Pb2SeS [#123] was studied in PBEsol, where its aggregate shear-wave velocity VS equals 1.953 km/s and its Debye temperature (elastic) equals 215.3 K.

Within PET-OMAD-S (machine-learned potential), Ru3OsSi4 [#229] is found to have an aggregate shear-wave velocity VS of 3.406 km/s and a Debye temperature (elastic) of 489.5 K.

CsRb3F4 [#221] was studied in PET-OMAD-S (machine-learned potential), where its aggregate shear-wave velocity VS equals 1.805 km/s and its Debye temperature (elastic) equals 209.7 K.

Within rigid-ion Morse (force field), Mg2TiSiO6 [#146] is found to have an aggregate shear-wave velocity VS of 4.624 km/s and a Debye temperature (elastic) of 716.6 K.

Within PBEsol, CuAu-ordered GaAlAs2 (under uniaxial strain of -3.6% in the [001] direction) is found to have an aggregate shear-wave velocity VS of 2.998 km/s and a Debye temperature (elastic) of 351.8 K.

Within PBEsol, GaAl2BN4 [#121] is found to have an aggregate shear-wave velocity VS of 5.891 km/s and a Debye temperature (elastic) of 922.5 K.

MgZnO2 [P3m1] (-2% biaxial strain in the (0001) plane) was studied in PBEsol, where its aggregate shear-wave velocity VS equals 3.084 km/s and its Debye temperature (elastic) equals 457.1 K.

Within PBEsol, Ba3SrN2Br2 [#6] is found to have an aggregate shear-wave velocity VS of 1.986 km/s and a Debye temperature (elastic) of 219.8 K.

TiV2CN2 [#187] was studied in PBEsol, where its aggregate shear-wave velocity VS equals 5.840 km/s and its Debye temperature (elastic) equals 927.4 K.

Within PBEsol, AlB2N2P [I-4m2] is found to have an aggregate shear-wave velocity VS of 7.199 km/s and a Debye temperature (elastic) of 1124 K.

Within PET-OMAD-S (machine-learned potential), RbKH2 [#123] is found to have an aggregate shear-wave velocity VS of 2.128 km/s and a Debye temperature (elastic) of 242.4 K.

Within PET-OMAD-S (machine-learned potential), K4SeS [#123] is found to have an aggregate shear-wave velocity VS of 2.125 km/s and a Debye temperature (elastic) of 215.7 K.

Within LDA, B2NP [#115] is found to have an aggregate shear-wave velocity VS of 8.243 km/s and a Debye temperature (elastic) of 1324 K.

Sr3LaBi2 [#71] was studied in SevenNet-0 (machine-learned potential), where its aggregate shear-wave velocity VS equals 1.254 km/s and its Debye temperature (elastic) equals 123.3 K.

Within PBEsol, NbWMo2 [#65] is found to have an aggregate shear-wave velocity VS of 3.097 km/s and a Debye temperature (elastic) of 409.9 K.

Sn3PbSe4 [#221] was studied in PET-OMAD-S (machine-learned potential), where its aggregate shear-wave velocity VS equals 1.793 km/s and its Debye temperature (elastic) equals 199.2 K.

ZnHg3Se4 [#215] was studied in PBEsol, where its aggregate shear-wave velocity VS equals 1.492 km/s and its Debye temperature (elastic) equals 166.3 K.

Within PBEsol, alpha-anhydrous beryllium sulfate (-2% equibiaxial strain in (001)) is found to have an aggregate shear-wave velocity VS of 3.703 km/s and a Debye temperature (elastic) of 535.4 K.

Na8SO3 [Pm-3m] was studied in PET-OMAD-S (machine-learned potential), where its aggregate shear-wave velocity VS equals 3.260 km/s and its Debye temperature (elastic) equals 425.3 K.

Within PET-OMAD-S (machine-learned potential), LiNiH2 [P4/mmm] is found to have an aggregate shear-wave velocity VS of 4.484 km/s and a Debye temperature (elastic) of 806.0 K.

Within PBEsol, GaAlN2 [R-3m] (+1.6% uniaxial strain along [0001]) is found to have an aggregate shear-wave velocity VS of 5.436 km/s and a Debye temperature (elastic) of 861.2 K.

Within PBEsol, K3NaBr4 [Pm-3m] is found to have an aggregate shear-wave velocity VS of 1.740 km/s and a Debye temperature (elastic) of 179.4 K.

K8TeSe3 [#221] was studied in PBEsol, where its aggregate shear-wave velocity VS equals 1.838 km/s and its Debye temperature (elastic) equals 180.5 K.

Na3AgBr4 [#221] was studied in PBEsol, where its aggregate shear-wave velocity VS equals 1.745 km/s and its Debye temperature (elastic) equals 199.2 K.

Within PBEsol, Na7LiSe4 [#215] is found to have an aggregate shear-wave velocity VS of 2.354 km/s and a Debye temperature (elastic) of 266.8 K.

B3N2As [#119] was studied in PBEsol, where its aggregate shear-wave velocity VS equals 6.921 km/s and its Debye temperature (elastic) equals 1128 K.

Y3ScNi4Bi4 [P-43m] was studied in PBEsol, where its aggregate shear-wave velocity VS equals 2.493 km/s and its Debye temperature (elastic) equals 297.4 K.

Within PBEsol, wurtzite CdTe [P63mc] is found to have an aggregate shear-wave velocity VS of 1.540 km/s and a Debye temperature (elastic) of 158.8 K. In the lab, CdTe (F-43m) shows a Debye temperature of 161 K (calorimetric, low-temperature heat capacity). In the lab, CdTe (zincblende, F-43m) shows a transverse speed of sound of 1.7 km/s (300 K).

GaAl2As2Sb [#119] was studied in LDA, where its aggregate shear-wave velocity VS equals 2.876 km/s and its Debye temperature (elastic) equals 329.0 K.

Ti2CN [#123] was studied in PET-OMAD-S (machine-learned potential), where its aggregate shear-wave velocity VS equals 5.778 km/s and its Debye temperature (elastic) equals 897.3 K.

Within PBEsol, Zr2N2S [P-3m1] (+3% biaxial strain in the (0001) plane) is found to have an aggregate shear-wave velocity VS of 3.777 km/s and a Debye temperature (elastic) of 510.0 K.

Within PBE+D3, K3LiBr4 [#221] is found to have an aggregate shear-wave velocity VS of 1.768 km/s and a Debye temperature (elastic) of 182.3 K.